Calculated properties

## BaPd$_{4}$PtAs$_{3}$ (barium palladium platinum arsenide) (#63)
DFT-r2SCAN results
formation enthalpy: -0.67 eV per atom

## intermetallic SrCaPb (#216)
DFT-r2SCAN results
V/N: 40.0 A^3/atom
lab value: SrCaPb (Pnma): volume 35.84 Å³/atom (diffraction)

## intermetallic La$_{3}$Pt$_{2}$Sn$_{3}$ (#63)
DFT-r2SCAN results
density ρ: 9.19 g cm⁻³
decomposition energy (negative if stable): 13 meV atom⁻¹
cohesive energy of the solid: 5.20 eV per atom
DOS(E$_{F}$): 0.33 per eV per atom

## AcCl$_{2}$F (#194)
DFT-r2SCAN results
formation enthalpy: -3.42 eV per atom

## Na$_{2}$TiN$_{2}$ (sodium titanium nitride) (#122)
HSEsol results
calculated band-gap energy: 3.21 eV

## TlBC$_{4}$N$_{4}$ (thallium tetracyanoborate) (#88)
r2SCAN+rVV10 results
net spin moment: 0.00 Bohr magnetons per atom

## LiClO4 (Pmn21)
r2SCAN+rVV10 results
net spin moment: 0.00 Bohr magnetons per atom

## Ba$_{3}$In$_{2}$S$_{5}$Cl$_{2}$ (#38)
DFT-r2SCAN results
net spin moment: 0.00 Bohr magnetons per atom

## Lu$_{2}$NbO$_{5}$(OH) (#9)
DFT-r2SCAN results
V/N: 12.0 A^3/atom

## A-site-ordered perovskite Cu$_{3}$Mn$_{4}$ThO$_{12}$, double counting: following, kelvin: 600
PBEsol+DMFT at 600 K results
magnetic-ion character at the poorer band edge in DMFT, set to 0 if gapless or if a wide band determines the gap: 0.0 %

## ordered Cs$_{0.5}$Na$_{0.5}$CrAs (#129)
DFT-r2SCAN results
remark: the magnetic order is undecided
net spin moment: 1.33 Bohr magnetons per atom

## CsAg$_{2}$TeCl (#107)
DFT-r2SCAN results
net spin moment: 0.00 Bohr magnetons per atom

## Mn2Co4GeSi (P4/mmm)
DFT-PBE results
highest magnetic moment on any atom: 3.02 Bohr magnetons
volume magnetization μ$_{0M}$: 1.27 T
abs(P(E$_{F}$)): 100 %
energy of the lowest non-ferromagnetic order relative to the ferromagnetic state: 89 meV per magnetic atom

## BiTeBr (bismuth tellurobromide) (#156)
r2SCAN+D4 results
area-normalized exfoliation energy: 13.2 meV/Å^2

## ZnFeVO$_{4}$ (zinc iron vanadium oxide) (#74)
r2SCAN+U results
formation enthalpy: -2.03 eV per atom

## CuScSe$_{2}$ (copper scandium selenide) (#156)
DFT-PBE results
calculated smallest valence-to-conduction band separation at the same k-point: 1.19 eV

## V$_{2}$O$_{3}$ (vanadium sesquioxide) (#60)
r2SCAN+U results
density ρ: 5.06 g cm⁻³
lab value: V2O3 (karelianite, R-3c): density 5.0216 g/cm³ (X-ray density)

## PbBiTe2Br (Pnma)
r2SCAN+rVV10 results
calculated band-gap energy: 1.32 eV

## Li$_{2}$NiMn$_{3}$O$_{8}$ (lithium nickel manganese oxide) (#166)
DFT-r2SCAN results
formation enthalpy: -2.04 eV per atom

## LuOCl (lutetium oxychloride) (#198)
DFT-r2SCAN results
density ρ: 7.33 g cm⁻³
cohesive energy of the solid: 6.08 eV per atom

## U$_{2}$O$_{3}$Cl$_{4}$ (#12)
r2SCAN+rVV10 results
modulus of rigidity (G): 22 GPa
elastic modulus: 56 GPa

## CsPt2HgTl2 (Cmmm)
the learned potential PET-MAD, at its own relaxed structure and not DFT's results
MLIP-relaxed volume: 27.18 A^3/atom
formation energy E$_{f}$ from a purely MLIP-based relaxation: -0.172 eV per atom
energy above hull after MLIP-only relaxation: 94 meV atom⁻¹

## MoCl$_{3}$ (molybdenum trichloride) (#70)
r2SCAN+U+rVV10 results
formation enthalpy: -1.31 eV per atom
lab value: MoCl3 (phase not stated): formation enthalpy -92.5 kcal/mol (298 K)

## WSCl (F-43m)
DFT-HSE06 results
calculated smallest valence-to-conduction band separation at the same k-point: 1.93 eV

## β-nickel hydroxide
r2SCAN+U+rVV10 results
calculated band-gap energy: 3.66 eV
lab value: band gap 3.5 eV (powder, UV-Vis diffuse reflectance edge)

## SrSb2 (P21/m)
DFT-r2SCAN results
V/N: 32.5 A^3/atom

## MnMoO$_{4}$ (manganese molybdate) (#12)
r2SCAN+rVV10 results
net spin moment: 0.00 Bohr magnetons per atom

## Bi$_{2}$CuS$_{3}$Cl (#8)
DFT-HSE06 results
calculated smallest valence-to-conduction band separation at the same k-point: 1.34 eV

## Cs2BeMn2Te4 (P42/nnm)
r2SCAN+rVV10 results
max. AM spin splitting: 0.66 eV
average altermagnetic spin splitting: 0.078 eV
E(lowest non-altermagnetic order) − E(lowest altermagnetic order): 0.7 meV per magnetic atom

## K$_{2}$Cd(N$_{3}$)$_{4}$ (#81)
DFT-r2SCAN results
density ρ: 1.96 g cm⁻³
cohesive energy of the solid: 3.88 eV per atom

## Ba2AcTaO6 (C2/m)
DFT-r2SCAN results
formation enthalpy: -3.33 eV per atom

## LiVO$_{2}$ (lithium vanadium oxide) (#194), spin polarisation off
DFT-r2SCAN results
density ρ: 4.63 g cm⁻³
cohesive energy of the solid: 5.57 eV per atom
lab value: LiVO2 (R-3m): density 4.4 g/cm³